DFT results

With r²SCAN, we obtain for RhPb2 in I4/mcm a DOS near EF (about ±0.2 eV) of 0.528 states/eV per atom.
With HSE06@PBE, we obtain for a sheet of ordered Sn0.75Ge0.25Se a computed energy gap of 1.29 eV.
Calculations on the (11-20) surface of RbLaCl4 in R-3m (10.2 Å film) with LDA yield a computed energy gap of 3.84 eV.
Calculations on Cs4Au7Sn2 in R-3m with GGA-PBEsol yield a mean atomic volume of 30.6 Å3/atom. Experiment gives Cs4Au7Sn2 (R-3m) a volume of 30.41 Å³/atom (diffraction).
Calculations on an AgAu2(010) slab in Immm (10.2 Å film) with GGA-PBE (remark: doubtful: it includes the strain energy of another functional's geometry) yield a surface energy γ of 0.81 J/m^2.
With revPBE, we obtain for a neutral N self-interstitial (N_i) in layered hexagonal aluminum nitride in P63/mmc (48-atom cell) a computed largest gap near EF of 2.579 eV and a computed electronic gap between occupied and empty levels of 0.547 eV. In experiments on undoped AlN (phase not stated), the band gap is 6.2 eV (extrapolated to 0 K, Varshni fit).
Calculations on a NaLi2Sc3N3Cl3(010) slab in Cm (10.0 Å film) with HSEsol yield an ionization potential (IP) of 5.23 eV.
Calculations on the (001) surface plane of CrSi (chromium monosilicide) in P213 (9.1 Å film) with LDA (remark: doubtful) yield a work function Φ of 4.63 eV. In the lab, CrSi (P213) shows a work function of 3.47 eV (298 K).
Calculations on a trigonal tellurium(10-11) slab in P3121 (14.8 Å film) with revTPSS yield a work function Φ of 5.23 eV. In the lab, Te (P3121) shows a work function of 4.7 eV (polycrystal, preferred literature value).
Calculations on ordered TaAs1.5P0.5 in Cm with GGA-PBEsol yield a mean atomic volume of 17.2 Å3/atom.
Calculations on a substitutional P impurity at the O site (P_O) in MgO (magnesium oxide) (1 in 16) with GGA-PBEsol yield a total spin magnetic moment of the cell of 1 μB and a max. atomic spin moment ms of 0.292 μB.
Calculations on Ru4Co3 in R-3m with GGA-PBEsol yield a lattice parameter along the a axis of 2.598 Å, a cell parameter along the c axis of 43.63 Å, a theoretical density of 11.35 g/cm³, a nearest-neighbor distance averaged over all atoms of 2.548 Å and a shortest interatomic distance of 2.545 Å.
Calculations on a sheet of ordered CrSiTe2.5S0.5 with WC (remark: doubtful: it includes the strain energy of another functional's geometry) yield a mixing energy relative to isostructural CrSiTe3 and CrSiS3 sheets of 14.00 meV per atom.
Calculations on the (100) surface of In2GaAs2Sb in Imm2 (8.6 Å film) with r²SCAN yield a computed energy gap of 1.26 eV.
Calculations on a sheet of W4Se7S in R3m (2 layers) with PBE+D3(BJ) (remark: doubtful) yield an ionization potential (IP) of 4.83 eV.
With RPBE, we obtain for MnP (manganese phosphide) in Pnma a DOS near EF (about ±0.2 eV) of 0.539 states/eV per atom, a degree of spin polarisation around EF of -43.81 % and a max. atomic spin moment ms of 1.425 μB. In experiments on it, the ordered moment is 1.3 μB (for Mn).